{"compound": "InAl3P2As2", "space_group": "Pm", "system": "+2.4% biaxial strain in the (001) plane", "method": "GFN1-xTB (tight binding)", "strain energy per atom [meV per atom]": 9.022, "mean in-plane normal stress in the tension-positive convention [GPa]": 2.613}
{"compound": "Al2NP", "space_group": "R3m", "method": "LAK", "calculated Eg [eV]": 0.3}
{"compound": "Pb2HgSe3", "space_group": "P-3m1", "method": "LDA", "lowest zone-centre optic mode frequency (negative when imaginary) [cm-1]": 48.41}
{"compound": "cubic ZrO2", "space_group": "Fm-3m", "method": "AM05", "volume per atom [Å3/atom]": 11, "lab value": "volume 11.34 Å³/atom (diffraction)"}
{"compound": "HfZr4C2N3", "space_group": "R-3m", "method": "PBE", "formation energy from the elements [eV/atom]": -1.5}
{"compound": "Cu2O", "space_group": "Pn-3m", "system": "-1% uniaxial strain along [110]", "method": "PBEsol", "mh* (harmonic average over directions) [mₑ]": 0.355, "strain energy per atom [meV per atom]": 0.023, "tension-positive uniaxial stress [GPa]": -0.085, "lab value": "unstrained Cu2O (Pn-3m): hole mass 0.58 m_e (cyclotron resonance)"}
{"compound": "Hg3Bi2S2Cl8", "space_group": "C2/m", "system": "-3% biaxial strain in the (001) plane", "method": "r2SCAN+D3(BJ)", "volume per atom [Å3/atom]": 26, "lab value": "unstrained Hg3Bi2S2Cl8 (C2/m): volume 26.40 Å³/atom (293 K, diffraction)"}
{"compound": "PdNi3Ge4", "space_group": "Pm", "system": "-0.8% uniaxial strain along [100]", "method": "revPBE", "volume per atom [Å3/atom]": 15}
{"compound": "ordered Al0.5In0.5GaS3", "space_group": "R3", "method": "r2SCANh", "calculated min. direct gap [eV]": 2.268}
{"compound": "TiHfRu2N2", "space_group": "P4mm", "method": "PET-OMat-S (machine-learned potential)", "lowest zone-centre optic mode frequency (negative when imaginary) [cm-1]": -325.9}
{"compound": "δ1-MoN", "method": "PBEsol", "volume per atom [Å3/atom]": 10, "lab value": "MoN (P63mc): volume 10.01 Å³/atom (diffraction)"}
{"compound": "Cs2SeBr6", "space_group": "Fm-3m", "system": "-1.2% uniaxial strain along [111]", "method": "HSE06@PBE", "calculated min. direct gap [eV]": 3.101}
{"compound": "CuSnO2", "space_group": "P4mm", "method": "PBE+D3(BJ)", "volumetric mass density [g/cc]": 5.811, "⟨dNN⟩ [Å]": 2.031, "cell parameter a [Å]": 3.846, "lattice parameter c [Å]": 4.139, "average distance from the Cu site to its 4 nearest neighbors [Å]": 1.954}
{"compound": "TiSi2C3", "space_group": "P3m1", "method": "LDA", "remark": "doubtful: it includes the strain energy of another functional's geometry", "formation energy from the elements [eV/atom]": 0.5}
{"compound": "wurtzite MgTe", "space_group": "P63mc", "system": "+1.5% biaxial strain in the (0001) plane", "method": "PBEsol", "mh* (harmonic average over directions) [mₑ]": 0.386}
{"compound": "ordered Ta0.5Nb0.5WSe4", "space_group": "P-6m2", "method": "r2SCAN+rVV10", "electronic DOS in a window of about ±0.4 eV centered on the Fermi energy [states/eV per atom]": 0.360}